ZnPtSrBa in R3m was studied in HSE06, where its cell volume per atom equals 35.9 Å³/atom.

VTe2 (vanadium ditelluride) in P-3m1 was studied in HSE06+D3(BJ), where its cell volume per atom equals 23.8 Å³/atom. Experimentally, VTe2 (C2/m) has a volume of 24.47 Å³/atom (diffraction).

Within PBEsol, monoclinic barium carbonate is found to have a cell volume per atom of 15.4 Å³/atom. In the lab, BaCO3 (Pnma) shows a volume of 15.22 Å³/atom (diffraction).

Within MS1, NaIrTe2 in P63/mmc is found to have a cell volume per atom of 25.8 Å³/atom.

Within HSE06, Ag4CaP2 in Cmmm is found to have a cell volume per atom of 18.5 Å³/atom.

Sn3AgCa in I4mm was studied in HSE06, where its cell volume per atom equals 27.6 Å³/atom.

TaTiC2 in R3m was studied in HSE06, where its cell volume per atom equals 10.8 Å³/atom.

PtPd2V in P4/mmm was studied in MS-B86bl, where its cell volume per atom equals 14.4 Å³/atom.